compound, symmetry, method, volume per atom [A^3/atom], observed
MgThTeO6, P312, r²SCAN, 13.1, -
NaNiFeO4, Pm, r²SCAN, 11.2, -
KSnP, P-6m2, r2SCAN+rVV10, 29.0, -
Ca2MnTeO6, R-3, r2SCAN+U, 12.3, -
V4AlC3 MAX phase, P63/mmc, r²SCAN, 10.4, -
YTiBSe, P63mc, GGA-PBE, 17.9, -
LiReSn4, I4/mcm, r²SCAN, 21.3, -
osmium diboride (OsB2), R-3m, r²SCAN, 9.0, OsB2 (Pmmn): volume = 9.14 Å³/atom (diffraction)
Eu3Ga8, Immm, GGA-PBE, 22.3, volume = 22.65 Å³/atom (diffraction)
Lu3InSe6, P21/m, r2SCAN+rVV10, 24.3, -
Sr2CrRhO6, Cmc21, r2SCAN+U, 12.3, -
Rb2MnTiCl6, Pmma, r2SCAN+U+rVV10, 26.1, -